{"formula": "trigonal AlGaIn4N6", "sg": "P3m1", "case": "V(N)[0] defect (site 4 of 6), 36 atoms per supercell, pure elements as reference", "xc": "WC", "remark": "doubtful: it includes the strain energy of another functional's geometry", "energy of formation [eV]": 1.95}
{"formula": "orthorhombic B3NP2", "sg": "Imm2", "case": "B(P)[0] defect, cell size N_atoms = 30", "xc": "r2SCAN", "theoretical largest eigenvalue gap in the neighborhood of the Fermi level [eV]": 0.352, "theoretical HOMO-LUMO gap [eV]": 0.352}
{"formula": "monoclinic TiZrO4(001) surface", "sg": "P2/c", "case": "10.2 Å thick", "xc": "r2SCAN", "VBM depth below vacuum [eV]": 6.36}
{"formula": "AuBe", "sg": "P213", "case": "(001) surface, 7.0 Å film", "xc": "PBEsol", "average DOS within approximately ±0.2 eV of the Fermi level [states/eV per atom]": 0.315}
{"formula": "B5P3As2", "sg": "Imm2", "case": "Ge substituting for P (site 2 of 2), 1 in 9", "xc": "r2SCAN", "remark": "doubtful", "substitution energy [eV]": 2.08}
{"formula": "rhombohedral Zn2Cd2MgTe5(11-20) surface", "sg": "R3m", "case": "8.9 Å thick", "xc": "r2SCAN", "theoretical minimum direct band gap [eV]": 2.190}
{"formula": "Hf2Se3S", "case": "ultrathin sheet", "xc": "PBEsol", "remark": "doubtful: the cell and its end members may not have kept one structure", "mixing enthalpy ΔH_mix with respect to HfS2 and HfSe2 in the same 2D structure [meV atom⁻¹]": 1.286}
{"formula": "tetragonal FeLaSi", "sg": "P4/nmm", "case": "Fe(i)[0] defect, cell size N_atoms = 24", "xc": "PBEsol", "average DOS within approximately ±0.4 eV of the Fermi level [states/eV per atom]": 0.887}
{"formula": "orthorhombic Al4GaInAs6", "sg": "C222", "xc": "rev-vdW-DF2", "electron effective mass m* [mₑ]": 0.07}
{"formula": "cubic LiSr", "sg": "Pm-3m", "xc": "PBEsol", "average DOS within approximately ±0.4 eV of the Fermi level [states/eV per atom]": 0.957, "orientationally averaged unscreened plasma frequency [eV]": 4.649, "(ρλ)_avg over directions [10⁻¹⁶ Ω m²]": 12.50, "mixing enthalpy (reference states: Sr and Li, both in space group Im-3m) [meV atom⁻¹]": 20.85}
{"formula": "monoclinic In4Se3S", "sg": "C2/m", "case": "ultrathin sheet, 2 layers thick", "xc": "PBE+D3(BJ)", "cleavage energy Ecl [J m-2]": 0.30}
{"formula": "monoclinic PdPt4", "sg": "C2/m", "case": "Ni(Pt) defect (next to 2 Pd and 10 Pt), 8.33% Ni doping, in-plane biaxial strain of +0.5%, (001) orientation (pseudocubic {311})", "xc": "PBEsol", "unit-cell parameter a [angstrom]": 9.217, "b [angstrom]": 2.777, "lattice parameter c [angstrom]": 6.708, "average nearest-neighbor distance at the 12-coordinate dopant site [angstrom]": 2.728, "volume change per atom [%]": -1.200}
{"formula": "rhombohedral Al5Ga2", "sg": "R-3m", "case": "V(Ga)[0] defect, 28-atom cell, Ga-rich growth conditions", "xc": "PBE", "energy of formation [eV]": 0.35}
{"formula": "monoclinic InAlB4N6", "sg": "Cm", "xc": "PET-MAD-S 1.6 (machine-learned potential)", "ΔEf [eV atom⁻¹]": -1.02}
{"formula": "orthorhombic CuAgS(100) surface", "sg": "Cmcm", "case": "7.8 Å thick", "xc": "HSE06", "theoretical bandgap [eV]": 2.52, "measured": "bulk CuAgS (room-temperature orthorhombic (beta), Cmc21): band gap = 0.9 eV (optical diffuse reflectance)"}
{"formula": "TaSi2", "sg": "P3212", "case": "neutral Ta vacancy, 27-atom cell, Si-rich", "xc": "PBEsol", "energy of formation [eV]": 1.87}